Calculated properties

ordered In₂Te₀.₅S₀.₅ (Amm2); GGA-PBEsol; mean atomic volume: 27 Å³/atom
U₂CuAuSn₂ (P-3m1), 2:2 superlattice; rVV10 (remark: doubtful: it includes the strain energy of another functional's geometry); E_f: -0.1 eV/atom
Li₂Se₂AsPS₂ (Pm), 2:2 superlattice; GGA-PBEsol; avg. NN distance (As): 2.199 Å; avg. NN distance (P): 2.071 Å
Ba₂Sr₂Hg₃Ga (Pmm2), 1:1 superlattice; PET-OMat-S (machine-learned potential); mean atomic volume: 36 Å³/atom
rock-salt lead(II) sulfide; GGA-PBEsol; crystal density: 7.727 g/cm^3; average nearest-neighbor distance: 2.951 Å; length of lattice vector a: 5.903 Å; mean S–neighbor distance (6 nearest neighbors): 2.951 Å; vs measured: density 7500 kg/m³ (cubic, 299 K), a = 5.94 Å (300 K)
AuIn₄Sb (R-3m); DFT-LDA; N(E) within ~0.4 eV of E_F: 0.429 states/eV per atom
ordered Ba₀.₅Sr₀.₅Zn₂Bi₂ (Pmmn), 2:2 superlattice; PET-OMat-S (machine-learned potential); mean atomic volume: 29 Å³/atom
ordered InP₀.₅As₀.₂₅Sb₀.₂₅ (I-4); rSCAN; effective mass of electrons: 0.03 m_e
CrFeIr₂ (P2/m), 2:2 superlattice; GGA-PBEsol (remark: doubtful); N(E) within ~0.4 eV of E_F: 1.004 states/eV per atom; largest local spin magnetic moment μ_spin: 1.250 Bohr magnetons
SnZnSSe (P3m1); r²SCAN+rVV10; length of lattice vector a: 3.858 Å; lattice parameter c: 15.88 Å; crystal density: 4.788 g/cm^3; average nearest-neighbor distance: 2.482 Å; mean S–neighbor distance (3 nearest neighbors): 2.267 Å
BaCrNiAs₂ (I-4m2); SevenNet-0 (machine-learned potential) (remark: doubtful: it relaxed to a cell whose proportions differ from the given one's by over 8%); elastic stiffness c44: 23.88 GPa; ν (Hill average): 0.346; longitudinal sound speed in the polycrystalline material: 3.768 km s⁻¹; S-wave velocity of the polycrystalline material: 1.828 km s⁻¹; Debye temperature (elastic): 221.2 K
Y₂PdAl (Amm2); GGA-PBEsol; E_f: -0.6 eV/atom
Re2AlGaSi2 (P21/m), 2 + 2 superlattice; r²SCAN-L; E_f: -0.3 eV/atom
MoCoRhAl₃ (P4/mmm), 1:1 superlattice; r²SCAN; mean atomic volume: 13 Å³/atom
δ′-niobium mononitride (P6₃/mmc); rev-vdW-DF2 (remark: doubtful: it includes the strain energy of another functional's geometry); E_f: -1.4 eV/atom; vs measured: NbN (phase not stated): formation enthalpy -235.1 kJ/mol (298 K)
Ti2TaWMo2Co2 (Pmm2), 2 + 2 superlattice; MACE-MPA-0 (machine-learned potential); E_f: 0.0 eV/atom
ordered YSn₀.₅Ge₀.₅ (C2/m), 2:2 superlattice; GGA-PBEsol; mean atomic volume: 24 Å³/atom
Hg₄SrBiAs (R3m), 1:1 superlattice; GGA-PBEsol; mean atomic volume: 27 Å³/atom
Ti₂Cu₃ (I4/mmm); MACE-MPA-0 (machine-learned potential); E_f: -0.1 eV/atom; vs measured: formation enthalpy -46.8 kJ/mol (calorimetry)
VCrW₆ (Pmmm), 1:1 superlattice; rSCAN; computed VBM–CBM gap: 0.0 eV
BaMg2Sb2 (I4/mmm); SG4 (remark: doubtful: the gap is so narrow that the bands may be crossed or inverted); computed VBM–CBM gap: 0.1 eV
Co4Ag2AlSn (P4/mmm), 2 + 2 superlattice; r²SCAN (remark: doubtful: it relaxed to a cell whose proportions differ from the given one's by over 8%); E_f: 0.2 eV/atom
InSeH (Pm); rev-vdW-DF2; mean atomic volume: 25 Å³/atom
ordered LiLuPdSi₀.₅Ge₀.₅ (R3m), 2:2 superlattice; r²SCAN; E_f: -0.7 eV/atom